Simulation summary

Formula, Space group, Method, Cell volume per atom [Å3/atom], experiment
Mn2TiO6, "P4_2/mnm, #136", r2SCAN+U, 9.7, -
calciborite (calcium metaborate), -, DFT (r2SCAN), 10.3, volume 10.35 Å³/atom (diffraction)
SrMn(CO3)2, "P-1, #2", r2SCAN+U, 12.0, -
ZnSc8Hf3Zr4N16, "R-3m, #166", DFT (r2SCAN), 11.5, -